r2SCAN+rVV10 predicts that NaAgCdS2 (space group P3m1) has a volume per atom of 21.2 A^3/atom.
PBE0 predicts that Mn5O8 (space group C2/m) has a computed Eg of 3.41 eV.
hybrid DFT (HSE06) gives CS2O3F2 (space group P3121) a computed Eg of 4.05 eV.
In the lab, CaAl2O4 (P21/c) shows a volume of 12.73 Å³/atom (diffraction). AFQMC on the volume (with the RPA's size correction) gives CaAl2O4 (space group C2221) an equilibrium volume V0 from auxiliary-field QMC of 13.11 A^3/atom, a relative AFQMC correction to the equilibrium volume of 1.2 % and an auxiliary-field QMC bulk modulus B of 88.5 GPa.
DFT (r2SCAN) predicts that Ti6PdIn (space group Pm-3) has a ΔHf of -0.25 eV per atom.
DFT (r2SCAN) predicts that C1b MnPtSn has a magnitude of the spin polarization at the Fermi level of 26 %.
DFT (r2SCAN) predicts that FeCo10B3 (space group Fm-3m) has a crystallographic density Dx of 8.13 g cm⁻³, an energy above the lowest-energy combination of other phases of 71 meV per atom, a cohesive energy Ec of 5.12 eV per atom and an electronic density of states at the Fermi level N(EF) of 0.95 per eV per atom.
r2SCAN+rVV10 gives LaP3O9·3H2O(11-20) surface (space group P-6) an E_surf of 0.62 J/m².
r2SCAN+rVV10 predicts that Er5Ge3N(0001) surface (space group P63/mcm) has an E_surf of 1.59 J/m².
r2SCANh predicts that Cs2CuMnCl6 (space group I4/mmm) (remark: the magnetic order is undecided) has a maximum local magnetic moment of 4.31 μB, a magnetization of 0.18 T and an energy by which FM order is favored over the best competing order of 0.0 meV per magnetic atom.
DFT (r2SCAN) predicts that ZnMoN2(10-13) surface (space group P63mc) has an E_surf of 2.22 J/m².
derived from VASP (r2SCAN) and from the RPA on formation and cohesion (on r2SCAN's orbitals) predicts that NaIn8 (space group I4/mmm) has a RPA–DFT formation energy discrepancy of 0.022 eV per atom.
diffusion Monte Carlo on cohesion (with LDA's fixed nodes) predicts that BaSiO3 (space group P21/c) has a diffusion Monte Carlo cohesive energy of 6.25 eV per atom.
DFT (r2SCAN) predicts that Mn5Co3 (space group Cmmm) has a compression modulus of 145 GPa.
DFT (r2SCAN) predicts that Ca2Al3Si (space group P6/mmm) has a shear modulus G of 38 GPa and a modulus of elasticity of 90 GPa.
As measured, Mn2Ga (tetragonal DO22, I4/mmm) has a band gap of 0 eV (a metal, no gap). PBEsol+DMFT at 600 K with a fixed double counting, paramagnetic gives Mn2Ga (space group I4/mmm) a band gap of the paramagnetic state from DMFT of 0.0 eV, a largest single-axis instantaneous local moment from dynamical mean-field theory of 3.47 μB and a long-lived local magnetic moment (DMFT) of 3.25 μB.
DFT (r2SCAN) predicts that MgFePt6 (space group Fm-3m) has a maximum local magnetic moment of 3.60 μB, a magnetization of 0.00 T, a magnitude of the spin polarization at the Fermi level of 0.00 % and an energy by which FM order is favored over the best competing order of -50.3 meV per magnetic atom.
r2SCAN+rVV10 predicts that Ca3P4 (space group Fdd2) has a ΔHf of -1.15 eV per atom.
derived from diffusion Monte Carlo on cohesion (with LDA's fixed nodes) and from the RPA on formation and cohesion (on r2SCAN's orbitals) gives BeAl2SiN4 (space group Pc) a RPA underestimate of E_coh of 0.23 eV per atom.
r2SCAN+DMFT at 600 K gives V4O7 (space group P-1) a magnetic-ion contribution to the states at the poorer edge of the DMFT gap (0 if there is no gap or a wide band sets it) of 44 %.
DFT (r2SCAN) predicts that the (031) surface of Gd3Os (space group Pnma) has a work function Φ of 3.08 eV.
DFT (r2SCAN) gives Ti5TaN6 (space group C2/m) a compression modulus of 303 GPa.
r2SCAN+U gives MgHg2Se3 (space group Imm2) a volume per atom of 28.4 A^3/atom.
DFT (r2SCAN) predicts that the (111) surface of Ta2Co21B6 (space group Fm-3m) has a work function Φ of 4.48 eV.
DFT (r2SCAN) gives the (001) surface of VMn2B4 (space group Immm) a work function Φ of 3.48 eV.
the RPA on formation and cohesion (on r2SCAN's orbitals) predicts that PbAl2O5 (space group Cmcm) has a cohesive energy in the random-phase approximation of 5.07 eV per atom and an energy of formation from the elements within the RPA of -2.36 eV per atom.
r2SCANh gives YS2 (space group P21/c) a computed Eg of 1.21 eV.
DFT (r2SCAN) gives NaGaP(0001) surface (space group P-3m1) an ionization energy of 2.41 eV.
PBEsol-1/2 on As 4p and Se 4p gives ZnInAsSe (space group R3m) (shells: As 4p Se 4p) a minimum direct gap minus band gap in PBEsol-1/2 on As 4p and Se 4p of 0.00 eV.
DFT (r2SCAN) predicts that spinel CdMn2O4(103) surface (remark: may be polar) has an E_surf of 1.07 J/m².
DFT (r2SCAN) predicts that DyNiGa (space group Pnma) has a volume per atom of 17.6 A^3/atom.
DFT (r2SCAN) predicts that LiPbF5 (space group C2/c) has a net magnetic moment μ of 0.00 μB/atom.